Crystal, Space group, Theory, Cell volume per atom [Å³/atom], experimental value
CuAu-ordered AlCuSe2, "P-4m2, #115", DFT-r2SCAN, 22, AlCuSe2 (I-42d): volume = 21.54 Å³/atom (diffraction)
Pb7Ti8GeO32, Fmm2, DFT-HSE06, 12, -
Mg3CdTe4 (magnesium cadmium telluride), "P-43m, #215", HSEsol, 33, -
MgHfO3 (magnesium hafnium oxide), "R3c, #161", DFT-HSE06, 11, -
Ba2P2S6, P21/c, DFT-r2SCAN, 26, volume = 25.44 Å³/atom (diffraction)
MgB12C2, Imma, DFT-r2SCAN, 7, -
KTb2CuS4, Cmcm, r2SCAN+rVV10, 23, volume = 22.82 Å³/atom (diffraction)
As2Cd3O8, "P21/c, #14", r2SCAN+rVV10, 14, volume = 13.91 Å³/atom (diffraction)
CaCd2Zn, Cmcm, DFT-r2SCAN, 22, -
S2Te4Zr3, "P3m1, #156", HSE06+D3, 26, -
intermetallic VCu2, "I4/mmm, #139", DFT-r2SCAN, 12, -
Th2Zr2N3 (thorium zirconium nitride), "C2/m, #12", DFT-r2SCAN, 17, -